First-principles data

| Formula | Symmetry | Case | Method | Remark | Result | experiment |
|---|---|---|---|---|---|---|
| InGaSeTe | R3m | - | LDA (VWN) | doubtful: the gap is so narrow that the bands may be crossed or inverted | computed E_g^dir 0.074 eV | - |
| Ga2NBr | P-6m2 | - | rVV10 | - | average volume per atom 21.8 Å^3/atom | - |
| CsHg4As3 | P4/mmm | - | r2SCAN meta-GGA | - | average volume per atom 28.5 Å^3/atom | - |
| WReS2Se2 | Pm | +1.5% biaxial strain in the (001) plane | PBE+D3(BJ) | - | lattice parameter a 5.633 Å; lattice parameter b 3.233 Å; lattice constant c 12.35 Å; volumetric mass density 8.744 g/cm^3; average nearest-neighbor distance 2.435 Å; shortest S–neighbor distance in the first coordination shell 2.362 Å | - |
| Mg3SnO4 | Pm-3m | - | DFT (PBE) | - | volumetric mass density 4.422 g/cm^3; average nearest-neighbor distance 2.289 Å; lattice parameter a 4.579 Å; average distance from the Sn site to its 6 nearest neighbors 2.289 Å | - |
| TlPbI3 | Pm-3m | - | MS2 | - | second-order elastic constant C44 2.12 GPa; Poisson's ratio (Voigt–Reuss–Hill average) 0.338 | - |
| GeSb2Se4 | R3m | - | r²SCAN+rVV10 | doubtful: the gap is so narrow that the bands may be inverted | directional harmonic mean hole mass ⟨1/m_h*⟩⁻¹ 0.188 m₀ | - |
| La2PtSnO6 | R-3 | - | AM05 | - | density of states N(E) averaged over approximately E_F ± 0.2 eV 0.422 states/eV per atom | - |
| TiRuNi2Si8 | Cmmm | - | DFT (PBE) | doubtful: it includes the strain energy of another functional's geometry | heat of formation -0.29 eV/atom | - |
| Ti3NiSi4 | Pm | - | MACE-MPA-0 (machine-learned potential) | - | average volume per atom 14.0 Å^3/atom | - |
| LaScTe3 | P3m1 | - | B3PW91 | - | computed E_g^dir 2.165 eV | - |
| HfWO5 | I4mm | - | DFT (PBE) | - | computed bandgap energy 1.55 eV | - |
| Ti4O7Te | Pmm2 | - | MACE-MPA-0 (machine-learned potential) | - | shear modulus (VRH average) 26.88 GPa; VRH-averaged elastic modulus E 70.65 GPa; Poisson's ratio (Voigt–Reuss–Hill average) 0.314; longitudinal acoustic velocity (polycrystalline average) 4.843 km s⁻¹; S-wave velocity of the polycrystalline material 2.521 km s⁻¹; Debye temperature derived from elastic moduli 347.6 K | - |
| ScInN2 | P3m1 | - | PET-OMat-S (machine-learned potential) | - | bulk elastic modulus 128 GPa | - |
| Al2CS | R3m | uniaxially strained by -0.5% along [1-100] | DFT (PBE) | - | total energy per atom referenced to zero strain 0.284 meV per atom; uniaxial normal stress (compression negative) -0.935 GPa | - |
| TaCoW2 | F-43m | (001) in-plane biaxial strain of +2% | EAM (force field) | not the ground state | average volume per atom 15.8 Å^3/atom | - |
| Ru2PtPdSi8 | R3m | under 6 GPa | RPBE | doubtful: the average over energy may be far from the value at the Fermi level itself, and can even change the other way | density of states N(E) averaged over approximately E_F ± 0.4 eV 0.335 states/eV per atom | - |
| MnCoNi2 | Pmmm | uniaxially strained by -1.2% along [100] | MEAM (force field) | - | average volume per atom 11.3 Å^3/atom | - |
| Sr3NbTi2O9 | P4/mmm | - | MACE-MPA-0 (machine-learned potential) | - | heat of formation -3.18 eV/atom | - |
| Ge3Sn | P-4m2 | - | DFT (PBE) | - | lattice parameter a 4.231 Å; lattice constant c 6.008 Å; volumetric mass density 5.197 g/cm^3; average nearest-neighbor distance 2.567 Å; shortest Ge–neighbor distance in the first coordination shell 2.537 Å; maximum distance from Ge to its first-shell neighbors 2.654 Å | - |
| Zn2AsBr | P3m1 | - | DFT-LDA | doubtful: it includes the strain energy of another functional's geometry | heat of formation -0.26 eV/atom | - |
| Nb2O5 | P2/m | - | optB88-vdW | - | average volume per atom 14.2 Å^3/atom | Nb2O5 (C2/c): volume = 11.91 Å³/atom (diffraction) |
| Sc2Ge2Te5 | P-3m1 | - | rev-vdW-DF2 | - | lattice parameter a 4.169 Å; lattice constant c 17.07 Å; volumetric mass density 5.645 g/cm^3; average nearest-neighbor distance 2.915 Å | - |
| FeOCl | P2/c | +1% uniaxial strain along [100] | rev-vdW-DF2 | - | maximum distance from Cl to its first-shell neighbors 2.350 Å; mean lateral strain ε_lat -0.349 % | - |
| sphalerite ZnSe | - | +3% (111) biaxial strain, out-of-plane dimension fixed | HSE06@PBE | - | computed E_g^dir 1.746 eV | unstrained ZnSe (F-43m): band gap = 2.6 eV (300 K) |
| MgRuO3 | R-3 | in the MgFeO3 lattice | DFT (PBEsol) | - | total magnetic moment per atom 0.08 μ_B/atom | - |
| SrPbAsI | R3m | - | rev-vdW-DF2 | - | computed E_g^dir 1.519 eV | - |
| AgBi | P4/mmm | - | PBE+D3 | - | average volume per atom 23.9 Å^3/atom | - |
| PbHg4S5 | Imm2 | +2% biaxial strain in the (100) plane, other dimensions held | PBE+D3 | - | conduction-band effective mass 0.57 m₀ | - |
| WMo7N8 | Cm | (010) in-plane biaxial strain of +3% | DFT (PBE) | - | computed bandgap energy 0.00 eV | - |
| FeAsCl | Pmn21 | at 5 GPa | DFT (PBEsol) | without LO-TO splitting | ω_max(Γ) 394 cm-1 | - |
| CdZn5P4 | P-42m | - | PET-OMat-S (machine-learned potential) | - | lowest zone-center optical phonon frequency (negative if imaginary) -58.74 cm-1 | - |